First-principles data

Task: estimate the HSE06 result for Y6ScInN8 in R-3m, no. 166.
Answer: calculated direct band gap 1.875 eV

Q: What does r²SCAN0 give for Pb2HfTiO6 in P4mm, no. 99?
A: The calculated direct band gap is 4.198 eV.

Task: estimate the HSE06 result for zinc-blende SiGe in F-43m (+1.5% biaxial strain in the (001) plane, other dimensions held).
Answer: calculated direct band gap 1.781 eV

Task: estimate the r²SCAN result for MgZn2O3 in Imm2, no. 44.
Answer: calculated direct band gap 1.894 eV
When MgZn2O3 (alloy, P63mc) is measured, the band gap is 3.99 eV (film, optical transmission).

Q: What does PBE give for HfZrO4 in P-4m2 (+3% uniaxial strain along [110])?
A: The calculated direct band gap is 4.079 eV.

Task: estimate the HSE06 result for Sn4GeSi3 in Pmm2, no. 25 (+2.4% biaxial strain parallel to (010)).
Answer: calculated direct band gap 0.199 eV

Q: What does HSE06@PBE give for Ga5Al3Se8 in P3m1, no. 156 (ε_biax = +3% in the (0001) plane, all other strains zero)?
A: The calculated direct band gap is 1.341 eV.

Q: What does HSE06@PBE give for LaLuO3 (lanthanum lutetium oxide) in P3m1, no. 156 (+1% biaxial strain parallel to (0001))?
A: The calculated direct band gap is 5.989 eV.
Experiment gives LaLuO3 (Pnma) an optical gap of 5.6 eV (at an unstated temperature, on a single crystal).

Q: What does AM05 give for InGa4As5 in Imm2, no. 44 (+1% biaxial strain parallel to (001)) (remark: doubtful: the gap is so narrow that the bands may be crossed or inverted)?
A: The calculated direct band gap is 0.041 eV.
Experiment gives Ga0.8In0.2As (alloy, F-43m) a band gap of 1.13 eV (film, 300 K, direct; epitaxial single crystal on (100) GaAs, n = 1e17-1e18 cm-3, electroreflectance).

Q: What does PBE give for Hf2ZrSiO8 in P2, no. 3 (keeping the Hf2ZrTiO8 lattice)?
A: The calculated direct band gap is 3.634 eV.

Q: What does HSE06@PBE give for a 2D form of HgZnCl4?
A: The calculated direct band gap is 4.016 eV.

Task: estimate the PBEsol result for a 2D form of GaN (gallium mononitride).
Answer: calculated direct band gap 2.501 eV